DFT results

crystal & space group & system & method & remark & result & experimental value \\
\hline
WMoS2Se2 & P-6m2 & +1.5% biaxial strain in the (0001) plane & GFN1-xTB (tight binding) & doubtful: it relaxed to a cell whose proportions differ from the given one's by over 8% & strain energy 4.819 meV per atom; average in-plane stress (tensile positive) 2.762 GPa & - \\
ordered Cd$_{0.75}$Zn$_{0.25}$Se$_{0.5}$Te$_{0.5}$ & P3m1, No. 156 & - & DFT (PBE) & - & a 4.437 Å; c-axis length 14.56 Å; crystal density 5.454 g/cm3; mean nearest-neighbour distance 2.682 Å & - \\
Ga4 Na1 & I4/mmm, No. 139 & (001)-plane biaxial strain: -3.6% & DFT (PBEsol) & - & a 4.051 Å; crystal density 5.344 g/cm3; d$_{min}$(Na–first shell) 3.124 Å; perpendicular strain ε$_⊥$ along the (001) normal 1.637 % & unstrained Ga4 Na1 (I4/mmm): a = 4.223, c = 11.19 Å (diffraction) \\
tungsten mononitride & P6$_3$mc, No. 186 & - & DFT (PBE) & - & lowest ω$_{opt}$(Γ) (< 0 if imaginary) 84.91 1/cm & - \\
CdPbSeTe & P3m1 & - & DFT (r2SCAN) & - & directionally averaged hole effective mass (harmonic mean) 0.518 m₀ & - \\
Mo2 Re1 Te8 Ti1 & Pmm2, No. 25 & - & rev-vdW-DF2 & - & a 3.553 Å; b lattice parameter 13.87 Å; c-axis length 6.193 Å; crystal density 7.873 g/cm3; mean nearest-neighbour distance 2.726 Å & - \\
calcium fluoride & P4$_2$/mnm, No. 136 & - & SevenNet-l3i5+D3(BJ) (machine-learned potential) & - & E$_f$ -3.98 eV/atom & CaF2 (fluorite, Fm-3m): formation enthalpy = -1219.6 kJ/mol (298.15 K) \\
La2 O8 Sb1 Ta1 & Cm, No. 8 & (010)-plane biaxial strain: -1% & DFT (r2SCAN) & - & m$_e$* 1.51 m₀ & - \\
C1 Ge3 & P3m1, No. 156 & under +1.12% shear between [11$\bar{2}$0] and [1$\bar{1}$00] & DFT (PBE) & - & mean nearest-neighbour distance 2.165 Å; d$_{min}$(C–first shell) 2.007 Å; first-shell C bond distance (max.) 2.205 Å & - \\
bismuth antimonide & P6$_3$mc, No. 186 & - & PET-MAD-S 1.6 (machine-learned potential) & - & volume 40.9 Å3/atom & - \\
titanium orthosilicate & I4$_1$md, No. 109 & - & SevenNet-l3i5 (machine-learned potential) & - & VRH shear modulus G 120.3 GPa; E$_{VRH}$ 307.9 GPa; single-crystal elastic constant C11 419.0 GPa; single-crystal elastic constant C12 40.57 GPa; single-crystal elastic constant C13 182.0 GPa; single-crystal elastic constant C33 521.7 GPa & - \\
Pb2 S1 Te2 Zn1 & P3m1, No. 156 & - & DFT (PBE) & - & E$_f$ -0.31 eV/atom & - \\
LiMgPdSn-type CrFeCoGa & - & - & DFT (PBEsol) & doubtful & volume 12.1 Å3/atom & - \\
Mn1 Ni2 Tl1 & Fm$\bar{3}$m, No. 225 & - & DFT (PBEsol) & - & net magnetic moment μ 1.07 Bohr magnetons per atom & - \\
InGa4AlN6 & Cm & - & DFT (PBE) & - & E$_f$ -0.48 eV/atom & - \\
beta-HgS & F-43m & - & PET-MAD-S 1.6 (machine-learned potential) & without LO-TO splitting & highest-frequency Γ mode without LO–TO splitting 149 1/cm & HgS (F-43m): highest zone-centre phonon = 177 cm⁻¹ (film, optical spectra) \\
Se1 Te1 W1 & P$\bar{6}$m2, No. 187 & - & rev-vdW-DF2 & - & volume 23.6 Å3/atom & - \\
S2 Sn1 Zn1 & P$\bar{6}$m2, No. 187 & - & rev-vdW-DF2 & - & crystal density 3.738 g/cm3; mean nearest-neighbour distance 2.437 Å; a 3.843 Å; c-axis length 17.25 Å; average distance from the Zn site to its 3 nearest neighbors 2.237 Å & - \\
Cd1 Pb1 Te2 & R$\bar{3}$m, No. 166 & - & PET-MAD-S 1.6 (machine-learned potential) & - & single-crystal elastic constant C44 21.15 GPa; Poisson's ratio from the Hill-averaged bulk and shear moduli 0.320; aggregate compressional wave velocity V$_P$ 2.974 km/s; polycrystalline shear wave velocity 1.530 km/s; θ$_D$^el 161.6 K & - \\
iron(III) sulfide & R$\bar{3}$c, No. 167 & +1.5% uniaxial deformation along [0001] & DFT (PBEsol) & - & strain energy 1.540 meV per atom; axial stress under uniaxial loading (tensile positive) 2.441 GPa & - \\
Ag1 Al2 Ti1 & P4/mmm, No. 123 & - & DFT-LDA & - & volume 15.3 Å3/atom & - \\
Na2 Ni1 O6 & R$\bar{3}$, No. 148 & - & DFT (PBE) & - & crystal density 3.351 g/cm3; mean nearest-neighbour distance 1.695 Å; a 6.188 Å; c-axis length 8.995 Å; average distance from the Ni site to its 6 nearest neighbors 1.944 Å & - \\
B1 Ga1 In2 Sb4 & Pm, No. 6 & - & DFT (r2SCAN) & - & density of states N(E) averaged over approximately E$_F$ ± 0.2 eV 0.077 states/eV per atom & - \\
α-NaOH & Cmcm & -1% uniaxial strain along [100] & HSEsol & - & computed bandgap 4.42 eV & - \\
ordered In$_{0.5}$Ga$_{0.5}$S$_{0.5}$Se$_{0.5}$ & R3m, No. 160 & (0001)-plane biaxial strain: -1.6% & PBE+D3 & - & volume 25.3 Å3/atom & - \\
aluminum niobate & Cmmm, No. 65 & (001)-plane biaxial strain: -1% & DFT (PBE) & - & lowest ω$_{opt}$(Γ) (< 0 if imaginary) -106.7 1/cm; direction-averaged optical dielectric constant 5.125; isotropically averaged refractive index n(λ → ∞) 2.264 & - \\
In7 N8 Y1 & P4/mmm, No. 123 & - & DFT-LDA & - & volume 12.6 Å3/atom & - \\
ordered Ti$_{0.5}$Hf$_{0.5}$SSe & - & two-dimensional crystal & DFT (PBEsol) & - & mean nearest-neighbour distance 2.501 Å; thickness excluding van der Waals radii 3.230 Å; a 3.467 Å; b lattice parameter 5.986 Å; average distance from the Hf site to its 6 nearest neighbors 2.596 Å & - \\
Mo1 N2 Ti1 & P$\bar{3}$m1, No. 164 & (0001)-plane biaxial strain: +1.5% & DFT (PBE) & - & perpendicular strain ε$_⊥$ along the (0001) normal -0.691 % & - \\
ordered Mg$_{0.25}$Cd$_{0.5}$Hg$_{0.25}$Te & Cm, No. 8 & - & SevenNet-l3i5+D3(BJ) (machine-learned potential) & - & E$_f$ -0.40 eV/atom & - \\
copper & - & - & SevenNet-0 (machine-learned potential) & - & volume 11.8 Å3/atom & volume = 11.81 Å³/atom (diffraction) \\
Bi4 Mn3 O12 Sc1 & C2, No. 5 & - & DFT (r2SCAN) & - & largest local spin magnetic moment μ$_{spin}$ 3.790 μ_B & - \\